Computed values

## chalcopyrite CuAlS2 [I-42d], +1% biaxial strain in the (001) plane, other dimensions held
DFT (PBEsol) results
directionally averaged hole effective mass (harmonic mean): 0.656 m_e
total energy per atom referenced to zero strain: 1.946 meV atom⁻¹
avg. in-plane stress (+ = tension): 1.848 GPa
observed: unstrained CuAlS2 (I-42d): hole mass = 1.1 m_e (single crystal, heavy holes, topmost valence band V1, from exciton translation mass 1.0-1.3, exciton reflectivity analysis)

## SrO2 [Pnma]
HLE17 results
directionally averaged hole effective mass (harmonic mean): 2.010 m_e

## As5P, 2D sheet, both in-plane lattice constants changed by +1.5%
DFT (PBEsol) results
remark: doubtful: the k-points may have missed a band edge, or a crossing of bands
directionally averaged hole effective mass (harmonic mean): 0.196 m_e

## KIrS2 [R-3m]
SCAN results
directionally averaged hole effective mass (harmonic mean): 0.876 m_e

## 3R-Lu2CCl2, +2% strain applied along the [1-100] axis
rev-vdW-DF2 results
remark: doubtful
directionally averaged hole effective mass (harmonic mean): 0.942 m_e

## LaYScAlO6 [R3], -1.5% strain applied along the [11-20] axis
r2SCAN meta-GGA results
remark: doubtful
directionally averaged hole effective mass (harmonic mean): 1.837 m_e

## Zn2ScAl3O8 [Cm]
DFT (PBEsol) results
remark: doubtful
directionally averaged hole effective mass (harmonic mean): 2.024 m_e

## Ag2MgSiSeTe3 [Cm]
TASK results
directionally averaged hole effective mass (harmonic mean): 0.400 m_e

## Ba3Mg2Cu2As4 [P-3m1]
r2SCAN meta-GGA results
directionally averaged hole effective mass (harmonic mean): 0.169 m_e
G_Hill: 37.12 GPa
isotropic Young's modulus in the Voigt–Reuss–Hill (VRH) scheme: 90.56 GPa
elastic stiffness c11: 106.2 GPa
elastic stiffness c12: 31.16 GPa

## tetragonal YNbO4 [I41/a], +1% biaxial strain in the (001) plane
DFT (PBEsol) results
remark: doubtful
directionally averaged hole effective mass (harmonic mean): 2.002 m_e

## h-WO3 [P6/mmm], (11-20) biaxial strain, ε = +1%
HSE06 hybrid DFT results
remark: doubtful
directionally averaged hole effective mass (harmonic mean): 1.788 m_e

## orthorhombic CsPbBr3, (010) biaxial strain, ε = -1.5%
WC results
directionally averaged hole effective mass (harmonic mean): 1.457 m_e
observed: unstrained CsPbBr3 (Pnma): hole mass = 0.26 m_e (angle-resolved photoelectron spectroscopy)

## ZrSe2O6 [P-3m1], -1.5% biaxial strain in the (0001) plane
rev-vdW-DF2 results
directionally averaged hole effective mass (harmonic mean): 1.884 m_e
total energy per atom referenced to zero strain: 4.077 meV atom⁻¹
avg. in-plane stress (+ = tension): -2.608 GPa

## MgB2O4 [I4/m]
PBEsol+D3(BJ) results
remark: doubtful
directionally averaged hole effective mass (harmonic mean): 3.649 m_e

## Au3NbS3Se [R3m], constrained to the Ag3NbS3Se lattice
DFT (PBEsol) results
directionally averaged hole effective mass (harmonic mean): 0.474 m_e
G_Hill: 20.50 GPa
isotropic Young's modulus in the Voigt–Reuss–Hill (VRH) scheme: 51.24 GPa
elastic stiffness c11: 60.98 GPa
elastic stiffness c12: 19.53 GPa

## cubic GaN, +0.8% strain applied along the [110] axis
r2SCAN meta-GGA results
directionally averaged hole effective mass (harmonic mean): 0.374 m_e
total energy per atom referenced to zero strain: 0.636 meV atom⁻¹
uniaxial tensile stress (negative in compression): 2.297 GPa
observed: unstrained GaN (wurtzite, P63mc): hole mass = 0.8 m_e